Computed values

At the BEEF-vdW level, rock-salt AgBr (Fm-3m) shows an isotropic shear modulus of 8.38 GPa, an isotropic Young's modulus of 23.2 GPa, an isotropic Poisson's ratio of 0.384, an elastic constant C11 of 47.0 GPa, an elastic constant C12 of 26.4 GPa and an elastic constant C13 of 26.4 GPa. In experiments on it, the shear modulus is 8.78 GPa (rock salt, single crystal, 300 K, Hill average of measured single-crystal constants, ultrasonic pulse), the Young's modulus is 24.7 GPa, the Poisson's ratio is 0.399 (rock salt, single crystal, 300 K, Hill average of measured single-crystal constants, ultrasonic pulse), the C11 is 56.3 GPa (bromyrite, single crystal, 299 K) and the C12 is 33.8 GPa (single crystal, 293 K, ultrasonic).
According to r2SCAN+D4, dhcp lanthanum metal has an isotropic shear modulus of 12.7 GPa, an isotropic Young's modulus of 32.2 GPa, an isotropic Poisson's ratio of 0.268, an elastic constant C11 of 41.0 GPa, an elastic constant C12 of 18.2 GPa and an elastic constant C13 of 10.6 GPa. Experiment gives it a shear modulus of 14.9 GPa (dhcp), a Young's modulus of 39 GPa (polycrystal, 298 K, as-cast ingot with voids and Si impurity, tensile test) and a Poisson's ratio of 0.28 (α, 298 K).
At the hybrid DFT (HSE06) level, intermetallic CaZn2 (Imma) shows an isotropic shear modulus of 25.5 GPa, an isotropic Young's modulus of 64.0 GPa, an isotropic Poisson's ratio of 0.252, an elastic constant C11 of 104 GPa, an elastic constant C12 of 11.2 GPa and an elastic constant C13 of 29.6 GPa.
According to MS2, L12 AuCu3 has an isotropic shear modulus of 58.4 GPa, an isotropic Young's modulus of 157 GPa, an isotropic Poisson's ratio of 0.346, an elastic constant C11 of 215 GPa, an elastic constant C12 of 148 GPa and an elastic constant C13 of 148 GPa. In experiments on it, the C11 is 190.7 GPa (fcc, single crystal, ordered) and the C12 is 138.3 GPa (single crystal). In experiments on AuCu3 (fcc, Fm-3m), the Young's modulus is 114.74 GPa (polycrystal).
According to r2SCAN0, cubic barium metatitanate (Pm-3m) has an isotropic shear modulus of 130 GPa, an isotropic Young's modulus of 319 GPa, an isotropic Poisson's ratio of 0.231, an elastic constant C11 of 341 GPa, an elastic constant C12 of 126 GPa and an elastic constant C13 of 126 GPa. Experimentally, it has a Young's modulus of 120 GPa (cubic, ceramic, above Tc), a C11 of 214 GPa (cubic) and a C12 of 140 GPa (cubic). Experimentally, BaTiO3 (P4mm) has a Poisson's ratio of 0.3 (ceramic, poled, 5.55 g/cm3). Experimentally, BaTiO3 (tetragonal, P4mm) has a shear modulus of 67 GPa (polycrystal, 293 K, isotropic average from single-crystal data).
At the RPBE level, rock-salt LaS (Fm-3m) shows an isotropic shear modulus of 37.7 GPa, an isotropic Young's modulus of 96.7 GPa, an isotropic Poisson's ratio of 0.283, an elastic constant C11 of 174 GPa, an elastic constant C12 of 24.5 GPa and an elastic constant C13 of 24.5 GPa.
According to r2SCAN+rVV10, sodium iodide (Fm-3m) has an isotropic shear modulus of 11.0 GPa, an isotropic Young's modulus of 27.6 GPa, an isotropic Poisson's ratio of 0.256, an elastic constant C11 of 40.9 GPa, an elastic constant C12 of 7.9 GPa and an elastic constant C13 of 7.9 GPa. Measurements on NaI (Fm-3m) find a shear modulus of 8.6 GPa (rock salt, single crystal, 295 K, Hill average of single-crystal constants, ultrasonic pulse), a Young's modulus of 22 GPa, a Poisson's ratio of 0.272 (NaCl structure, polycrystal, 298 K, Voigt-Reuss-Hill average of single-crystal constants, from single-crystal elastic constants), a C11 of 30.35 GPa (single crystal) and a C12 of 8.9 GPa (NaCl type, single crystal, 298 K).
At the SCAN level, potassium fluoride (Fm-3m) shows an isotropic shear modulus of 18.2 GPa, an isotropic Young's modulus of 47.1 GPa, an isotropic Poisson's ratio of 0.290, an elastic constant C11 of 82.2 GPa, an elastic constant C12 of 14.8 GPa and an elastic constant C13 of 14.8 GPa. When it is measured, the shear modulus is 16.7 GPa (NaCl structure, polycrystal, 298 K, Voigt-Reuss-Hill average of single-crystal constants, from single-crystal elastic constants), the Young's modulus is 41 GPa, the Poisson's ratio is 0.28, the C11 is 67.06 GPa (single crystal, 240 K) and the C12 is 14.6 GPa (NaCl structure, single crystal, 298 K, adiabatic, ultrasonic).
At the DFT-PBEsol level, cubic strontium difluoride shows an isotropic shear modulus of 34.6 GPa, an isotropic Young's modulus of 89.7 GPa, an isotropic Poisson's ratio of 0.295, an elastic constant C11 of 126 GPa, an elastic constant C12 of 46.5 GPa and an elastic constant C13 of 46.5 GPa. As measured, it has a shear modulus of 34.6 GPa (fluorite, single crystal), a Young's modulus of 88 GPa (298 K), a Poisson's ratio of 0.29 (cubic, 293 K, polycrystal average from single-crystal data), a C11 of 123.5 GPa (fluorite, single crystal, 300 K, ultrasonic) and a C12 of 45 GPa (cubic, single crystal, 298 K).
At the PBE0 level, rhombohedral dibismuth tritelluride (R-3m) shows an isotropic shear modulus of 10.4 GPa, an isotropic Young's modulus of 26.1 GPa, an isotropic Poisson's ratio of 0.249, an elastic constant C11 of 60.4 GPa, an elastic constant C12 of 16.5 GPa and an elastic constant C13 of 8.0 GPa. Experimentally, Bi2Te3 (R-3m) has a shear modulus of 18 GPa (polycrystal, 300 K, resonant ultrasound), a Young's modulus of 32.4 GPa (single crystal, bulk, nanoindentation), a C11 of 68.47 GPa (single crystal, 300 K, sound velocity), a C12 of 21.8 GPa (280 K, ultrasound) and a C13 of 27.04 GPa (single crystal, 300 K).
At the B3LYP level, cubic boron nitride shows an isotropic shear modulus of 404 GPa, an isotropic Young's modulus of 898 GPa, an isotropic Poisson's ratio of 0.112, an elastic constant C11 of 826 GPa, an elastic constant C12 of 165 GPa and an elastic constant C13 of 165 GPa. Experimentally, BN (F-43m) has a shear modulus of 409 GPa (cubic), a Young's modulus of 890 GPa (cubic, polycrystal, sintered single-phase compact), a Poisson's ratio of 0.12 (cubic), a C11 of 820 GPa (cubic, 298 K) and a C12 of 190 GPa (cubic, 298 K).
At the optB86b-vdW level, gillespite I (FeBaSi4O10) shows an isotropic shear modulus of 24.9 GPa, an isotropic Young's modulus of 68.0 GPa, an isotropic Poisson's ratio of 0.366, an elastic constant C11 of 138 GPa, an elastic constant C12 of 94.4 GPa and an elastic constant C13 of 60.0 GPa.
According to DFT-PBEsol, MnAl2O4 spinel (Fd-3m) has an isotropic shear modulus of 75.6 GPa, an isotropic Young's modulus of 200 GPa, an isotropic Poisson's ratio of 0.325, an elastic constant C11 of 269 GPa, an elastic constant C12 of 153 GPa and an elastic constant C13 of 153 GPa. When it is measured, the shear modulus is 88.7 GPa (single crystal, Brillouin scattering), the C11 is 271.3 GPa (single crystal, Brillouin scattering) and the C12 is 164.8 GPa (single crystal, Brillouin scattering).
According to optB86b-vdW, zircon dysprosium orthovanadate has an isotropic shear modulus of 51.4 GPa, an isotropic Young's modulus of 137 GPa, an isotropic Poisson's ratio of 0.336, an elastic constant C11 of 257 GPa, an elastic constant C12 of 50.4 GPa and an elastic constant C13 of 86.4 GPa. Experimentally, it has a C11 of 242 GPa and a C12 of 50 GPa.
At the B3LYP level, sellaite (magnesium difluoride) shows an isotropic shear modulus of 54.0 GPa, an isotropic Young's modulus of 137 GPa, an isotropic Poisson's ratio of 0.269, an elastic constant C11 of 138 GPa, an elastic constant C12 of 85.5 GPa and an elastic constant C13 of 61.2 GPa. Measurements on it find a shear modulus of 54.7 GPa (298 K, ultrasonic pulse superposition), a Young's modulus of 114.37 GPa (polycrystal, hot-pressed), a Poisson's ratio of 0.28 (298 K), a C11 of 137 GPa (tetragonal, single crystal, 298 K), a C12 of 90 GPa (298 K, ultrasonic pulse superposition) and a C13 of 64.17 GPa (single crystal, 300 K).
At the DFT-PBEsol level, cubic perovskite potassium metaniobate shows an isotropic shear modulus of 120 GPa, an isotropic Young's modulus of 297 GPa, an isotropic Poisson's ratio of 0.240, an elastic constant C11 of 418 GPa, an elastic constant C12 of 76.6 GPa and an elastic constant C13 of 76.6 GPa. Experiment gives it a C11 of 255 GPa (cubic perovskite) and a C12 of 80 GPa (cubic perovskite).
According to revPBE, Fe7C3 (Pnma) has an isotropic shear modulus of 90.3 GPa, an isotropic Young's modulus of 239 GPa, an isotropic Poisson's ratio of 0.325, an elastic constant C11 of 343 GPa, an elastic constant C12 of 157 GPa and an elastic constant C13 of 156 GPa.
At the r2SCAN+D3 level, CdSiP2 (I-42d) shows an isotropic shear modulus of 42.7 GPa, an isotropic Young's modulus of 110 GPa, an isotropic Poisson's ratio of 0.287, an elastic constant C11 of 130 GPa, an elastic constant C12 of 61.8 GPa and an elastic constant C13 of 69.9 GPa.
According to revPBE, rock-salt calcium monoselenide (Fm-3m) has an isotropic shear modulus of 30.3 GPa, an isotropic Young's modulus of 74.0 GPa, an isotropic Poisson's ratio of 0.220, an elastic constant C11 of 93.8 GPa, an elastic constant C12 of 19.3 GPa and an elastic constant C13 of 19.3 GPa.
According to AM05, cobalt triphosphide skutterudite has an isotropic shear modulus of 123 GPa, an isotropic Young's modulus of 296 GPa, an isotropic Poisson's ratio of 0.204, an elastic constant C11 of 344 GPa, an elastic constant C12 of 78.5 GPa and an elastic constant C13 of 78.5 GPa.
At the RPBE level, γ-Ge3N4 (Fd-3m) shows an isotropic shear modulus of 151 GPa, an isotropic Young's modulus of 362 GPa, an isotropic Poisson's ratio of 0.198, an elastic constant C11 of 328 GPa, an elastic constant C12 of 136 GPa and an elastic constant C13 of 136 GPa. As measured, it has a shear modulus of 141 GPa (γ, spinel, nanoindentation).
At the revPBE+D3 level, hcp scandium shows an isotropic shear modulus of 36.0 GPa, an isotropic Young's modulus of 89.3 GPa, an isotropic Poisson's ratio of 0.241, an elastic constant C11 of 110 GPa, an elastic constant C12 of 39.1 GPa and an elastic constant C13 of 27.8 GPa. As measured, it has a shear modulus of 29.1 GPa (hexagonal), a Young's modulus of 74.4 GPa (CRC handbook value), a Poisson's ratio of 0.279 (polycrystal, 295 K), a C11 of 99.3 GPa (295 K, measured values compiled by Hearmon), a C12 of 39.7 GPa (hexagonal, single crystal, 298 K) and a C13 of 29.5 GPa (single crystal, 300 K).
According to HSE06+D3, AlB2-type magnesium diboride has an isotropic shear modulus of 139 GPa, an isotropic Young's modulus of 325 GPa, an isotropic Poisson's ratio of 0.169, an elastic constant C11 of 468 GPa, an elastic constant C12 of 64.5 GPa and an elastic constant C13 of 37.2 GPa. Measurements on it find a shear modulus of 115.3 GPa (ceramic, resonant ultrasound spectroscopy), a Young's modulus of 272.5 GPa (ceramic, resonant ultrasound spectroscopy) and a Poisson's ratio of 0.183 (ceramic, resonant ultrasound spectroscopy).
At the r2SCAN+D4 level, BaZnF4 (Cmc21) shows an isotropic shear modulus of 27.8 GPa, an isotropic Young's modulus of 72.7 GPa, an isotropic Poisson's ratio of 0.305, an elastic constant C11 of 142 GPa, an elastic constant C12 of 44.9 GPa and an elastic constant C13 of 67.9 GPa.
At the revPBE+D3 level, A15 V3Si (Pm-3n) shows an isotropic shear modulus of 68.3 GPa, an isotropic Young's modulus of 186 GPa, an isotropic Poisson's ratio of 0.360, an elastic constant C11 of 290 GPa, an elastic constant C12 of 188 GPa and an elastic constant C13 of 188 GPa. Experiment gives it a Young's modulus of 213 GPa (ultrasonic), a Poisson's ratio of 0.298, a C11 of 287.3 GPa (A15, single crystal, 298 K) and a C12 of 151 GPa (single crystal, 77 K, ultrasonic).
According to r2SCANh, inverse spinel magnesium ferrite (Imma) has an isotropic shear modulus of 86.5 GPa, an isotropic Young's modulus of 225 GPa and an isotropic Poisson's ratio of 0.303. When MgFe2O4 (alloy, Fd-3m) is measured, the shear modulus is 80.1 GPa (ultrasonics at 300 MPa).
At the DFT-PBE level, layered LiCoO2 (R-3m) shows an isotropic shear modulus of 83.0 GPa, an isotropic Young's modulus of 210 GPa, an isotropic Poisson's ratio of 0.262, an elastic constant C11 of 344 GPa, an elastic constant C12 of 101 GPa and an elastic constant C13 of 64.5 GPa. Experimentally, it has a shear modulus of 80 GPa (pulse-echo ultrasound), a Young's modulus of 198 GPa (pulse-echo ultrasound) and a Poisson's ratio of 0.24 (pulse-echo ultrasound).
According to DFT (r2SCAN), chalcopyrite silver selenogallate (I-42d) has an isotropic shear modulus of 17.4 GPa, an isotropic Young's modulus of 47.4 GPa, an isotropic Poisson's ratio of 0.363, an elastic constant C11 of 76.6 GPa, an elastic constant C12 of 49.6 GPa and an elastic constant C13 of 50.0 GPa. Experimentally, AgGaSe2 (I-42d) has a C11 of 80.1 GPa (inelastic neutron scattering), a C12 of 51.6 GPa (inelastic neutron scattering) and a C13 of 52.6 GPa (inelastic neutron scattering).
At the vdW-DF3-opt2 level, cubic trihafnium tetranitride (I-43d) shows an isotropic shear modulus of 145 GPa, an isotropic Young's modulus of 364 GPa, an isotropic Poisson's ratio of 0.258, an elastic constant C11 of 458 GPa, an elastic constant C12 of 147 GPa and an elastic constant C13 of 147 GPa.
At the hybrid DFT (HSE06) level, δ-dinickel silicide shows an isotropic shear modulus of 67.1 GPa, an isotropic Young's modulus of 181 GPa, an isotropic Poisson's ratio of 0.348, an elastic constant C11 of 187 GPa, an elastic constant C12 of 182 GPa and an elastic constant C13 of 160 GPa. Experiment gives Ni2Si (Pnma) a Young's modulus of 160.88 GPa.
At the PBE0 level, forsterite (Mg2SiO4) (Pnma) shows an isotropic shear modulus of 81.4 GPa, an isotropic Young's modulus of 202 GPa, an isotropic Poisson's ratio of 0.241, an elastic constant C11 of 202 GPa, an elastic constant C12 of 73.0 GPa and an elastic constant C13 of 67.9 GPa. Experiment gives it a shear modulus of 82 GPa (α (olivine)), a Young's modulus of 201 GPa (orthorhombic, polycrystal, 293 K) and a Poisson's ratio of 0.24 (olivine, single crystal, 298 K, Hill average of single-crystal constants, resonance).
According to revPBE+D3, B20 iron monosilicide has an isotropic shear modulus of 168 GPa, an isotropic Young's modulus of 411 GPa, an isotropic Poisson's ratio of 0.225, an elastic constant C11 of 455 GPa, an elastic constant C12 of 146 GPa and an elastic constant C13 of 146 GPa. When it is measured, the shear modulus is 116.5 GPa (ultrasonic interferometry with synchrotron X-rays), the Young's modulus is 310 GPa, the C11 is 316.7 GPa (single crystal, 300 K) and the C12 is 105.8 GPa (single crystal, 6.5 K, ultrasonic pulse-echo).